Computed values

bismuth scandium iridium oxide Bi$_3$Sc$_2$IrO$_9$ (space group P$\bar{3}$) by HSE06+D3 → volume 15 A^3/atom
LaFe2O5 (space group Pbam) by r2SCAN+U → volume 12 A^3/atom
PbCu$_{16}$Cd$_8$Si$_7$Te$_{32}$ (space group P$\bar{4}$2m) by HSEsol → volume 28 A^3/atom
chalcopyrite zinc tin arsenide by r2SCAN+rVV10 → volume 25 A^3/atom [measured: volume = 25.04 Å³/atom (diffraction)]
intermetallic CoPd$_2$ (space group I4/mmm) by DFT (r2SCAN) → volume 14 A^3/atom
platinum gallium germanide Pt$_3$Ga$_3$Ge$_4$ (space group Im$\bar{3}$m) by DFT (r2SCAN) → volume 17 A^3/atom
CsMoTcO7 (space group Pmn21) by r2SCAN+U+rVV10 → volume 16 A^3/atom
RbSbTe$_2$ (space group R$\bar{3}$m) by r2SCAN+rVV10 → volume 37 A^3/atom
Ac$_2$AgPO$_2$ (space group R3m) by DFT (r2SCAN) → volume 21 A^3/atom
GdAg$_8$CuHg$_{14}$Ga$_8$S$_{32}$ (space group P1) by DFT (r2SCAN) → volume 24 A^3/atom
Ba2HfS4 (space group I4/mmm) by r2SCAN+rVV10 → volume 27 A^3/atom
rhenium(VII) oxide (space group P$\bar{1}$) by DFT (r2SCAN) → volume 15 A^3/atom [measured: Re2O7 (P212121): volume = 14.38 Å³/atom (diffraction)]
silver nickelate (space group Pnma) by DFT (r2SCAN) → volume 12 A^3/atom [measured: AgNiO2 (R-3m): volume = 11.45 Å³/atom (diffraction)]
potassium tungsten telluride KW$_3$Te$_3$ (space group P6$_3$/m) by r2SCAN+rVV10 → volume 27 A^3/atom
HgZn$_7$Sb$_{16}$F$_{64}$ (space group C2/m) by rev-vdW-DF2 → volume 15 A^3/atom
La5Ni3Ga2Si3IF (space group R3m) by r2SCAN+rVV10 → volume 22 A^3/atom
BaTm2Te4 (space group Pnma) by r2SCAN+rVV10 → volume 34 A^3/atom [measured: volume = 34.16 Å³/atom (diffraction)]
Cs2Ni3C14Te4 (space group P6/m) by DFT (r2SCAN) → volume 19 A^3/atom
MgScO(BO$_3$) (space group Pmc2$_1$) by DFT (r2SCAN) → volume 10 A^3/atom
Nb2O3 (space group P4/mmm) by DFT (r2SCAN) → volume 14 A^3/atom
sodium tantalum telluride NaTaTe$_2$ (space group P6$_3$/mmc) by r2SCAN+rVV10 → volume 25 A^3/atom
barium hafnium arsenide BaHfAs$_2$ (space group R$\bar{3}$m) by r2SCAN+rVV10 → volume 26 A^3/atom
NbO-type molybdenum mononitride by DFT (r2SCAN) → volume 11 A^3/atom [measured: MoN (P63mc): volume = 10.01 Å³/atom (diffraction)]
tin ditelluride (space group P$\bar{3}$m1) by DFT (r2SCAN) → volume 33 A^3/atom
RbY(CN$_2$)$_2$ (space group Pbcn) by DFT (r2SCAN) → volume 17 A^3/atom
Y2ZrO5 (space group Pnma) by DFT (r2SCAN) → volume 12 A^3/atom
aluminum tin sulfide Al$_2$SnS$_4$ (space group P4/n) by r2SCAN+rVV10 → volume 23 A^3/atom
intermetallic Sr$_{16}$AgAu$_{28}$ (space group P2/m) by r2SCAN+rVV10 → volume 25 A^3/atom
Mg$_9$Zn$_2$O$_{10}$(OH)F (space group R$\bar{3}$m) by r2SCAN+rVV10 → volume 9 A^3/atom
mercury cobalt oxide Hg$_2$Co$_2$O$_7$ (space group Fd$\bar{3}$m) by DFT (r2SCAN) → volume 11 A^3/atom
FeGa(AsO4)2 (space group C2) by r2SCAN+U → volume 15 A^3/atom
H-lanthanum borate by DFT (r2SCAN) → volume 13 A^3/atom [measured: volume = 12.86 Å³/atom (diffraction)]